{"formula": "langasite-type STGS", "xc": "r²SCAN", "lattice parameter a [Å]": 8.306, "c [Å]": 5.079, "experiment": "a = 8.293, c = 5.078 Å (diffraction)"}